First-principles data

1. metamunirite (VNaO3): HSE06 calculated band-gap energy 4.7 eV; vs lab value: VNaO3 (C2/c): band gap = 3.1 eV (powder, 295 K, diffuse reflectance)
2. monoclinic strontium lanthanum cobalt oxide SrLa3Co2O8 (Cm): r2SCAN+U calculated band-gap energy 1.9 eV